First-principles data

Compound	Space group	System	observed	Method	Result
K2ICl	P4/mmm	-	-	DFT (PBEsol)	effective mass of electrons 0.38 mₑ
MgHgS2	P-4m2	-	-	DFT-LDA	Debye temperature ΘD from the average sound velocity 213.0 K
ZnTe	F-43m, No. 216	-	Poisson's ratio 0.3 (isotropic average of measured elastic constants), longitudinal speed of sound 3.8 km/s (298 K), Debye temperature 225 K (from low-temperature elastic constants, on a single crystal)	DFT (PBEsol)	VRH Poisson's ratio 0.294; polycrystalline P-wave velocity 3.803 km/s; transverse wave speed cT in a polycrystalline solid 2.053 km/s; Debye temperature ΘD from the average sound velocity 224.9 K
La3ScN	Pm-3m, No. 221	-	-	DFT (PBEsol)	volume per atom 26.3 Å^3/atom
CoB	Pm-3m	-	-	r2SCAN meta-GGA	near-Fermi-level density of states (DOS, window half-width ≈ 0.2 eV) 0.395 states/eV per atom; average vF 2.944 10⁵ m/s; ħω_p (directional average) 5.034 eV; product of resistivity and electron mean free path, averaged over directions 11.77 10⁻¹⁶ Ω m²
rock-salt NbC	Fm-3m, No. 225	+1.2% axial strain in the [110] direction	unstrained NbC (Fm-3m): electron–phonon coupling constant 0.72	DFT (PBEsol)	softest optical mode frequency at q = 0 (negative if unstable) 528.5 cm-1; λe-ph 0.823; electronic mean free path ℓ at 300 K 3.941 nm
chalcopyrite ZnSnAs2	-	-	transverse speed of sound 2.49 km/s, Debye temperature 271 K (chalcopyrite, calorimetric, 0 K value, low-temperature specific heat)	PET-OMAD-S (machine-learned potential)	c44 38.88 GPa; VRH Poisson's ratio 0.286; polycrystalline P-wave velocity 4.186 km/s; transverse wave speed cT in a polycrystalline solid 2.293 km/s; Debye temperature ΘD from the average sound velocity 260.1 K
In2GaN3	P-3m1, No. 164	same cell size and shape as In2AlN3	-	DFT (PBEsol)	theoretical band gap Eg 0.63 eV
chalcopyrite LiInTe2	-	-	-	DFT (PBEsol)	volume per atom 32.4 Å^3/atom
TaVN2	P-6m2, No. 187	-	-	DFT (PBEsol)	B0 351 GPa
Sc3BTl	Pm-3m, No. 221	-	-	PET-OMAD-S (machine-learned potential)	isotropic shear modulus μ (Hill approximation) 49.04 GPa; E_VRH 120.6 GPa; c11 160.3 GPa; c12 31.17 GPa; c44 40.74 GPa; VRH Poisson's ratio 0.229
AlB2-type MgB2	P6/mmm	-	volume 9.68 Å³/atom (diffraction)	DFT (PBEsol)	volume per atom 9.5 Å^3/atom